Computed values

Ba2SrSn3O9 in P-3m1
functional: r2SCAN
heat of formation: -2.5 eV/atom

Ni3Pd3Ge2Si in Pm
functional: r2SCAN
remark: doubtful: it includes the strain energy of another functional's geometry
heat of formation: -0.4 eV/atom

Zn2PBr in R3m, two-dimensional (2D) nanosheet, 1 layer
functional: LDA
heat of formation: -0.4 eV/atom

Zn6S2Se3Te in Pm
functional: LDA
remark: doubtful: it includes the strain energy of another functional's geometry
heat of formation: -0.7 eV/atom

Al3In3SbP2As3 in P31m
functional: PBE
heat of formation: -0.3 eV/atom

ordered W0.5Mo0.5O2 in Cm
functional: PBE
remark: doubtful: it includes the strain energy of another functional's geometry
heat of formation: -1.9 eV/atom

wurtzite GaN in P63mc
functional: optB88-vdW
remark: doubtful: it includes the strain energy of another functional's geometry
heat of formation: -0.7 eV/atom
measured: formation enthalpy = -160 kJ/mol (298 K, thermochemical tables)

ordered MoS0.5Se1.5 in Pmn2_1
functional: PBEsol
remark: doubtful: it includes the strain energy of another functional's geometry
heat of formation: -0.8 eV/atom